Computed values

Measurements on InP (F-43m) at ambient pressure find a hole mass of 0.42 m_e (density-of-states).
Task: estimate the PBEsol+D3(BJ) result for zinc-blende InP [F-43m] (at 4 GPa).
Answer: reciprocal of the direction-averaged inverse hole effective mass 0.160 mₑ

When LiAlO2 (phase not stated) is measured, the Debye temperature is 676 K (calorimetric, low-temperature heat capacity).
Q: What does PET-OMAD-S (machine-learned potential) give for alpha-LiAlO2 [R-3m]?
A: The C44 is 50.53 GPa, the ν_VRH is 0.219, the longitudinal wave speed c_L in a polycrystal is 8.891 km s⁻¹, the isotropic aggregate V_S is 5.332 km s⁻¹ and the Debye temperature derived from elastic moduli is 876.7 K.

Q: What does PET-OMAD-S (machine-learned potential) give for zinc-blende GaAs [F-43m] (-1.2% uniaxial strain along [110])?
A: The min. optical phonon freq. at Γ (imag. as negative) is 256.4 cm^-1.

Q: What does DFT-PBEsol give for OsO2 [P42/mnm] (at 10 GPa)?
A: The D(E) averaged from about 0.2 eV below to about 0.2 eV above E_F is 0.440 states/eV per atom, the direction-averaged Drude plasma frequency is 3.568 eV, the basal-plane Drude plasma energy ħω_p is 3.618 eV, the bare c-axis plasma frequency ω_p,c is 3.464 eV, the direction-averaged ρλ is 14.93 10⁻¹⁶ Ω m² and the product of resistivity and electron mean free path in the ab plane is 14.51 10⁻¹⁶ Ω m².

Q: What does GFN1-xTB (tight binding) give for SiSn [P-6m2] (-2.4% biaxial strain in the (0001) plane)?
A: The energy relative to the unstrained structure is 9.883 meV atom⁻¹ and the average in-plane stress (tensile positive) is -2.351 GPa.

Q: What does DFT-PBE give for Al6TiTa [Cmmm]?
A: The D(E) averaged from about 0.4 eV below to about 0.4 eV above E_F is 0.311 states/eV per atom and the excess enthalpy over a mechanical mixture of I4/mmm TiAl3 and I4/mmm TaAl3 is -7.674 meV atom⁻¹.

Experimentally, LiBr (Fm-3m) has a band gap of 7.9 eV.
Task: estimate the DFT-PBEsol result for zinc-blende LiBr.
Answer: calculated E_g 4.86 eV

Q: What does DFT-PBE give for LiMg7 [P-6m2]?
A: The enthalpy of formation is -0.02 eV/atom.

In experiments on unstrained In (I4/mmm), the plasma energy is 10.9 eV (unrestricted Drude plus two-Lorentz fit).
Task: estimate the DFT-r2SCAN result for In [I4/mmm] (+0.5% biaxial strain in the (001) plane).
Answer: D(E) averaged from about 0.2 eV below to about 0.2 eV above E_F 0.432 states/eV per atom, mean magnitude of the group velocity on the Fermi surface 15.72 10⁵ m/s, direction-averaged Drude plasma frequency 10.85 eV, basal-plane Drude plasma energy ħω_p 11.08 eV, bare c-axis plasma frequency ω_p,c 10.37 eV and direction-averaged ρλ 7.060 10⁻¹⁶ Ω m²

Q: What does mBJ give for rutile HfO2?
A: The conduction-band effective mass is 0.88 mₑ.

Q: What does DFT-PBE give for In3AlSb4 [P-43m]?
A: The calculated E_g is 0.00 eV.

Task: estimate the DFT-PBEsol result for SiGe [P-3m1].
Answer: a 3.905 Å, c 6.446 Å, crystallographic density D_x 3.929 g/cm^3 and ⟨d_NN⟩ 2.393 Å